HfWAlC (space group P-6m2) by PET-OMAD-S (machine-learned potential) => C44 126.4 GPa, ν_VRH 0.241, longitudinal sound velocity v_l (polycrystalline) 5.190 km/s, polycrystalline shear wave velocity 3.032 km/s, Debye temperature Θ_D from the average sound velocity 411.6 K
c-BN, at 2 GPa by DFT-PBEsol => C44 461.8 GPa, ν_VRH 0.126, longitudinal sound velocity v_l (polycrystalline) 16.10 km/s, polycrystalline shear wave velocity 10.54 km/s, Debye temperature Θ_D from the average sound velocity 1909 K; vs measured: BN (F-43m) at ambient pressure: C44 = 480 GPa; BN (cubic, F-43m) at ambient pressure: Poisson's ratio = 0.12 (polycrystal, 298 K); BN (cubic, zinc blende, F-43m) at ambient pressure: Debye temperature = 1730 K; BN (zinc blende, F-43m) at ambient pressure: longitudinal speed of sound = 16000 m/s (orientational average, inelastic X-ray scattering), transverse speed of sound = 11200 m/s (orientational average, inelastic X-ray scattering)